Simulation summary

* indium aluminum arsenide InAl2As3 (space group P3m1, No. 156): SevenNet-l3i5 (machine-learned potential) cell volume per atom 26 Å³/atom
* diplatinum silicide (Pt2Si) (space group I4/mmm, No. 139): DFT (PBEsol) cell volume per atom 15 Å³/atom [experimental value: volume 15.49 Å³/atom (diffraction)]
* OsCoSb4 (space group P2/m), +2% biaxial strain in the (001) plane: DFT-LDA cell volume per atom 21 Å³/atom
* WFe2Al intermetallic (space group I4/mmm, No. 139): LAK cell volume per atom 14 Å³/atom
* rhombohedral BaTiO3 (space group R3m), -3% biaxial strain in the (0001) plane: rigid-ion Morse (force field) (remark: doubtful) cell volume per atom 12 Å³/atom [experimental value: unstrained BaTiO3 (R3m): volume 12.83 Å³/atom (diffraction)]
* hafnium molybdenum nitride HfMoN2 (space group P-6m2, No. 187): PET-OMat-S (machine-learned potential) cell volume per atom 11 Å³/atom
* ordered GaSe0.125S0.875 (space group P3m1, No. 156), at 1 GPa: PET-OMAD-S+D3(BJ) (machine-learned potential) cell volume per atom 20 Å³/atom
* europium neodymium terbium oxide EuNdTbO4 (space group Pnma, No. 62): PBE+U cell volume per atom 16 Å³/atom
* α-AuO2F6, -1% uniaxial strain along [100]: rev-vdW-DF2 cell volume per atom 13 Å³/atom [experimental value: unstrained AuO2F6 (P-1): volume 13.27 Å³/atom (diffraction)]
* cobalt hafnium zirconium silicide Co4HfZrSi4 (space group C2/m, No. 12), -1% biaxial strain in the (100) plane: PET-OMAD-S (machine-learned potential) cell volume per atom 13 Å³/atom
* HfWO4 (space group P21/c), -1% uniaxial strain along [010]: DFT-LDA cell volume per atom 12 Å³/atom
* SnAs2S2Te2 (space group I-4m2, No. 119): DFT (PBE) cell volume per atom 26 Å³/atom
* ScY6Li intermetallic (space group P-6m2, No. 187): DFT (PBE) cell volume per atom 30 Å³/atom
* Li2AgTl (space group Fm-3m): r2SCAN meta-GGA cell volume per atom 18 Å³/atom
* Ruddlesden-Popper distrontium titanate, -1.5% biaxial strain in the (100) plane: DFT (PBEsol) cell volume per atom 13 Å³/atom [experimental value: unstrained Sr2TiO4 (I4/mmm): volume 13.58 Å³/atom (diffraction)]
* ordered Mg0.5Zn0.5O (space group P4/mmm, No. 123), -2.25% biaxial strain in the (100) plane: revPBE+D3(BJ) cell volume per atom 9 Å³/atom
* chromium manganese telluride CrMnTe2 (space group Pnnm, No. 58): DFT-LDA cell volume per atom 19 Å³/atom
* rubidium iron chloride RbFeCl3 (space group P6_3/mmc, No. 194), -2% biaxial strain in the (0001) plane: MACE-MPA-0 (machine-learned potential) cell volume per atom 26 Å³/atom
* rock-salt stannous telluride (space group Fm-3m, No. 225), at 1.5 GPa: MACE-MPA-0 (machine-learned potential) cell volume per atom 32 Å³/atom [experimental value: SnTe (Fm-3m) at ambient pressure: volume 31.55 Å³/atom (diffraction)]
* Ba3ZrPb2O9 (space group P-3m1): DFT (PBEsol) cell volume per atom 15 Å³/atom
* ordered PbS0.5Te0.5 (space group C2/m, No. 12), -3% uniaxial strain along [001]: PET-OMat-S (machine-learned potential) cell volume per atom 31 Å³/atom
* MgZn2PAs (space group P3m1): DFT (PBEsol) cell volume per atom 18 Å³/atom
* SnPbSTe (space group Pmmn, No. 59), +2.4% uniaxial strain along [001]: r2SCAN meta-GGA cell volume per atom 30 Å³/atom
* molybdenum vanadium tin selenide MoVSn2Se8 (space group P2/m, No. 10), at 6 GPa: DFT-LDA cell volume per atom 20 Å³/atom